First-principles data

* C4 Si1 [R3m, No. 160], uniaxial strain ∥ [0001]: +2.4%, transverse dimensions constant: GFN1-xTB (tight binding) hole conductivity effective mass (directional harmonic mean) 0.928 m_0
* WMoS3Se, sheet, +2% uniaxial strain in its plane, at right angles to a shortest lattice vector, other dimensions held: DFT (PBEsol) (remark: without LO-TO splitting) highest phonon wavenumber at q = 0 (without LO–TO splitting) 439 cm^-1
* TaCo8 [I4/mmm]: DFT (PBEsol) lattice constant a 7.498 Å, unit-cell edge length c 3.516 Å, crystallographic density Dx 10.96 g/cc, mean nearest-neighbour distance 2.398 Å
* KSeO4 [P-1]: DFT (PBEsol) effective mass of electrons 1.39 m_0
* Cr1 Ga2 [P6/mmm, No. 191]: PET-OMat-S (machine-learned potential) V/N 15.0 Å^3/atom
* Br5 Hf1 I1 In2 [I4mm, No. 107]: r2SCAN+rVV10 ΔEf -1.38 eV per atom
* AlB2-type TaB2, (10-10) in-plane biaxial strain of +1.5%: r2SCAN meta-GGA mean density of states in a window of roughly ±0.2 eV centred on EF 0.340 states/eV per atom, average electron speed at the Fermi level 8.783 10⁵ m/s, ΔE vs. the undeformed cell 7.924 meV per atom, mean in-plane stress σ∥ (positive = tensile) 9.068 GPa
* Cu1 O6 Pb1 Pt2 [Cmmm, No. 65]: HSE03 magnetization M 0.10 μ_B/atom
* Ge2 O6 Zr1 [P-31m, No. 162]: DFT-LDA (remark: doubtful) effective mass of electrons 0.78 m_0
* Se2 Si1 [P-3m1, No. 164]: DFT-LDA V/N 20.8 Å^3/atom; vs lab value: Se2 Si1 (Ibam): volume 28.25 Å³/atom (diffraction)
* Mn1 Pd11 [Immm, No. 71], (001) in-plane biaxial strain of +1.6%: PET-OMat-S (machine-learned potential) (remark: not the ground state) V/N 15.3 Å^3/atom
* Al2 Ga2 In1 P5 [C222, No. 21]: HSE06 hybrid DFT crystallographic density Dx 3.600 g/cc, mean nearest-neighbour distance 2.385 Å, lattice constant a 5.548 Å, unit cell dimension b 27.76 Å, unit-cell edge length c 5.548 Å